Simulation summary

With GLLB-SC, we obtain for 4H-SiC [P6<sub>3</sub>mc] a calculated minimum direct band gap of 4.728 eV. In experiments on SiC (3C, F-43m), the smallest direct gap is 5.8 eV (X5v-X1c critical point transition, assigned with band calculation, reflectivity).

With PBE, we obtain for orthorhombic yttrium scandium indium nitride YScIn<sub>2</sub>N<sub>4</sub> [Fmmm] a longest N–neighbour distance in the first coordination sphere of 2.489 angstrom.

With SevenNet-0 (machine-learned potential), we obtain for tetragonal Zr<sub>4</sub>CP<sub>4</sub> [I4/mmm] (+1.5% biaxial strain in the (001) plane, other dimensions held) (remark: without LO-TO splitting) a maximum zone-center phonon frequency (no LO-TO splitting) of 345 cm-1.

With PBEsol, we obtain for a two-dimensional crystal of ordered ZrPCl<sub>0.5</sub>Br<sub>0.5</sub> (-2% biaxial strain in its plane) a mean nearest-neighbour distance of 2.601 angstrom, a thickness t measured between outermost atomic centres of 7.503 angstrom, a smallest first-neighbour distance of bromine of 2.831 angstrom and a longest Br–neighbour distance in the first coordination sphere of 2.831 angstrom.

With PBE0@PBE, we obtain for monoclinic ordered MgGe<sub>0.5</sub>Si<sub>0.5</sub>N<sub>2</sub> [P2<sub>1</sub>] (+1% biaxial strain in the (010) plane) a calculated minimum direct band gap of 5.463 eV.

With LDA, we obtain for tetragonal Ru-Ni compound Ru<sub>2</sub>Ni [P4/nmm] a mean atomic volume of 12.2 A^3/atom.

Calculations on Au2ClBr [P4/mmm] with PBE yield a mean Fermi speed of 2.384 10⁵ m/s, an elastic stiffness coefficient c<sub>11</sub> of 70.85 GPa, an elastic stiffness coefficient c<sub>12</sub> of 56.08 GPa, an elastic stiffness coefficient c<sub>13</sub> of 53.38 GPa, an elastic stiffness coefficient c<sub>33</sub> of 73.62 GPa and an elastic stiffness coefficient c<sub>44</sub> of -28.36 GPa.

With r2SCAN, we obtain for trigonal HfSnSi<sub>2</sub>O<sub>8</sub> [P3] (at 4 GPa) a mean atomic volume of 18.1 A^3/atom.

Calculations on ferberite (FeWO<sub>4</sub>) [P2/c] (+2% uniaxial strain along [001], other dimensions held) with PBEsol yield a density of electronic states g(E) within roughly 0.4 eV on either side of the Fermi level of 0.475 states/eV per atom, a DOS spin polarization near E<sub>F</sub> of -99.74 %, a largest local magnetic moment (spin contribution) of 3.555 Bohr magnetons, an E(ε) − E(0) of 3.624 meV per atom and a uniaxial normal stress (compression negative) of 5.700 GPa. As measured, FeWO4 (P2/c) has an ordered moment of 4.75 μB (for Fe, at 30 K, by neutron diffraction, on a powder).

With PBE, we obtain for rhombohedral Sr<sub>2</sub>SiCO<sub>6</sub> [R32] (+1% biaxial strain in the (0001) plane) a mean atomic volume of 15.9 A^3/atom.

With rSCAN, we obtain for tetragonal Mn-Fe-Ni compound MnFe<sub>2</sub>Ni<sub>3</sub> [P4/mmm] (+0.5% biaxial strain in the (001) plane) a density of electronic states g(E) within roughly 0.2 eV on either side of the Fermi level of 0.541 states/eV per atom, a DOS spin polarization near E<sub>F</sub> of -42.87 % and a largest local magnetic moment (spin contribution) of 3.429 Bohr magnetons.

Calculations on full-Heusler MnNi<sub>2</sub>Ge (at 5 GPa) with PBEsol yield a density of electronic states g(E) within roughly 0.2 eV on either side of the Fermi level of 0.672 states/eV per atom, a mean Fermi speed of 3.961 10⁵ m/s, a DOS spin polarization near E<sub>F</sub> of -26.00 % and a largest local magnetic moment (spin contribution) of 3.148 Bohr magnetons.

Calculations on orthorhombic niobium molybdenum selenide NbMo<sub>3</sub>Se<sub>8</sub> [Pmm2] (-2.25% biaxial strain in the (001) plane, other dimensions held) with PBE+D3(BJ) yield an E(ε) − E(0) of 9.994 meV per atom and a mean in-plane stress (negative in compression) of -3.623 GPa.

With r2SCAN, we obtain for a two-dimensional crystal of ordered Sn<sub>0.5</sub>Ge<sub>0.5</sub>Bi<sub>2</sub>Te<sub>4</sub> an electron affinity χ of 4.28 eV.

With r²SCANh, we obtain for Hf2PtNiGe2 [P-4m2] a calculated minimum direct band gap of 1.163 eV.

Calculations on a two-dimensional crystal of indium gallium selenide In<sub>5</sub>GaSe<sub>6</sub> (+2.4% biaxial strain in its plane) with PBE yield an electron affinity χ of 4.77 eV.